Calculated properties

LDA predicts that ScAlN2 (C2/m) (remark: doubtful: it includes the strain energy of another functional's geometry) has a formation energy of -1.94 eV/atom.
PBE predicts that Ba2SbVO6 (Amm2) has a formation energy of -2.40 eV/atom.
r2SCAN predicts that CaCdPF (No. 129) (remark: doubtful) has a hole mass (harmonic mean over directions) of 0.471 m_e.
SevenNet-0 (machine-learned potential) predicts that CoPt2Ni2Si4 (No. 156) (remark: without LO-TO splitting) has a highest zone-center phonon frequency of 414 cm-1.
PBE gives SrFe3Ge (No. 129) a volume of 17.6 Å³/atom.
SevenNet-0+D3(BJ) (machine-learned potential) gives In2GaAlN4 (No. 156) (at a pressure of 12 GPa) a volume of 12.5 Å³/atom.
PET-OMAD-S (machine-learned potential) gives Hf2SSe2Te (P3m1) (P3m1 order with 10% unlike pairs) (remark: doubtful: it includes the strain energy of another functional's geometry) an energy relative to the P3m1 order with 20% unlike pairs of -2.799 meV/atom.
PBE+D3(BJ) gives WMoSSe3 (No. 8) ((100) in-plane biaxial strain of -1.6%) a volume of 18.7 Å³/atom.
SevenNet-l3i5 (machine-learned potential) gives WTiCN (No. 164) ((0001) in-plane biaxial strain of -0.75%) an energy relative to the unstrained cell of 2.446 meV/atom and a mean in-plane stress, positive in tension of -5.269 GPa.
HSE06 predicts that β-moly disilicide (No. 180) has a computed band gap of 0.57 eV.
LDA predicts that C15 MgCu2 (at a pressure of 5 GPa) has a computed band gap of 0.00 eV. In experiments on MgCu2 (Fd-3m) at ambient pressure, the band gap is 0 eV (a metal, no gap).
PBE predicts that a two-dimensional crystal of NaAlI4 (sodium aluminum iodide) has an ionization energy of 5.99 eV.